DFT results

tetragonal CaMgPt2Al (I-4m2, no. 119)
functional: DFT (PBEsol)
cell volume per atom: 19.2 A^3/atom

tetragonal CsRbK4Te2H2 (I4/mmm, no. 139), uniaxial strain ε = -3% along [110]
functional: DFT (PBEsol)
cell volume per atom: 31.7 A^3/atom

Mn2FeOsSi8 (I4/mmm)
functional: DFT (PBEsol)
cell volume per atom: 13.0 A^3/atom

Co2Pt2Al (C2/m)
functional: EAM (force field)
cell volume per atom: 13.4 A^3/atom

orthorhombic CdSb2 (Pna2_1, no. 33)
functional: HSE06 hybrid DFT
cell volume per atom: 36.0 A^3/atom

tetragonal AuCuSc2Te4 (I-42m, no. 121)
functional: PET-OMAD-S+D3(BJ) (machine-learned potential)
cell volume per atom: 29.7 A^3/atom

monoclinic ThSe2Cl2 (C2/m, no. 12), (001) biaxial strain, ε = +3%
functional: r2SCAN+D3(BJ)
cell volume per atom: 30.7 A^3/atom

InGaS2 (I4/mcm)
functional: MS1
cell volume per atom: 23.3 A^3/atom

tetragonal Cs2ThBrCl4I (I4mm, no. 107)
functional: MACE-MPA-0 (machine-learned potential)
cell volume per atom: 42.4 A^3/atom

monoclinic Y5Sc3O4 (C2, no. 5)
functional: HSE06 hybrid DFT
cell volume per atom: 18.4 A^3/atom

hexagonal MoPt3 (P6_3/mmc, no. 194)
functional: r2SCAN meta-GGA
cell volume per atom: 15.2 A^3/atom

hexagonal Ni2Cu3Al3 (P-62m, no. 189)
functional: SevenNet-l3i5 (machine-learned potential)
cell volume per atom: 12.6 A^3/atom

orthorhombic AuPt (Pmmn, no. 59)
functional: HSE12s
cell volume per atom: 16.3 A^3/atom

tetragonal Li2TlPO4 (I-42m, no. 121)
functional: DFT (PBEsol)
cell volume per atom: 12.4 A^3/atom

tetragonal CsLiMnTe2 (I-4m2, no. 119), (001) biaxial strain, ε = -0.8%
functional: r2SCAN meta-GGA
remark: not the ground state
cell volume per atom: 32.8 A^3/atom

cubic YAu2Tl (Fm-3m, no. 225)
functional: mBEEF
cell volume per atom: 21.5 A^3/atom

tetragonal CdPt5P (P4/mmm, no. 123)
functional: TM
cell volume per atom: 15.5 A^3/atom

tetragonal CoCu8 (I4/mmm, no. 139)
functional: r2SCAN+rVV10
cell volume per atom: 11.3 A^3/atom

orthorhombic ordered Ga0.5Al0.5N (Pmn2_1, no. 31), (001) biaxial strain, ε = -4.5%
functional: PET-OMat-S (machine-learned potential)
cell volume per atom: 10.4 A^3/atom

SnGeO4 (P2/c)
functional: rigid-ion Morse (force field)
cell volume per atom: 10.5 A^3/atom

tetragonal PbTiO3 (P4mm), +0.75% uniaxial strain along [110]
functional: SevenNet-l3i5+D3(BJ) (machine-learned potential)
cell volume per atom: 12.9 A^3/atom
experiment: unstrained PbTiO3 (P4mm): volume = 12.62 Å³/atom (298 K, diffraction)

orthorhombic Sc2Se3 (Immm, no. 71)
functional: DFT (PBEsol)
cell volume per atom: 23.4 A^3/atom

tetragonal Al6As5Sb (P-4m2, no. 115)
functional: r2SCAN+D3(BJ)-ATM
cell volume per atom: 23.6 A^3/atom

orthorhombic FeNi4 (Immm, no. 71)
functional: DFT (PBEsol)
cell volume per atom: 10.5 A^3/atom